First-principles data

compound; space group; system; method; remark; calculated direct gap Eg,dir [eV]; experimental value
SrCaNF; R3m; (112̄0) surface, t_film = 7.2 Å; DFT (r2SCAN); -; 0.996; -
AcOBr; P4/nmm; -; HSE12s; -; 5.618; -
AlVO₄; Cmcm; (110) surface, t_film = 9.1 Å; hybrid DFT (HSE06); -; 2.873; -
In2ZrF6; C2/m; -; BEEF-vdW; -; 3.630; -
BaCaCdAsBi; Cmc2₁; -; hybrid DFT (HSE06); -; 0.812; -
pyrite-type MgO₂; -; (110) surface, t_film = 6.8 Å; HISS; -; 5.186; MgO2 (Pa-3): optical gap 4.41 eV (nanostructure, UV-Vis absorption)
BaPdO₃; P6₃mc; (101̄0) surface, t_film = 14.7 Å; HISS; -; 4.368; -
HfZrS₃Se; C2/m; two-dimensional (2D) nanosheet, thickness of 5 layers; rVV10; -; 0.793; -
SrSn₂Se₃; P3̄m1; -; HSEsol; -; 0.690; -
SrTiO₃; P2₁/m; (010) surface, t_film = 3.8 Å; hybrid DFT (HSE06); -; 5.113; bulk SrTiO3 (cubic perovskite): smallest direct gap 3.75 eV (298 K, Gamma-Gamma)
W₂TiSiC₄; P3m1; (112̄0) surface, t_film = 8.0 Å; DFT (r2SCAN); doubtful: the gap is so narrow that the bands may be crossed or inverted; 0.138; -
BiSb₅SeTe₈; Cm; two-dimensional (2D) nanosheet, 1-layer slab; r2SCAN+D3(BJ); -; 0.972; -
GaAlAsSb; Pmm2; (100) surface, t_film = 6.3 Å; hybrid DFT (HSE06); -; 1.071; -
CsKAgSb; Ama2; -; hybrid DFT (HSE06); -; 1.840; -
SnHgS₂; R3̄m; (112̄0) surface, t_film = 5.4 Å; hybrid DFT (HSE06); -; 1.561; -
UO₂F₂; R3̄m; two-dimensional (2D) nanosheet, thickness of 3 layers; SOGGA; -; 2.346; -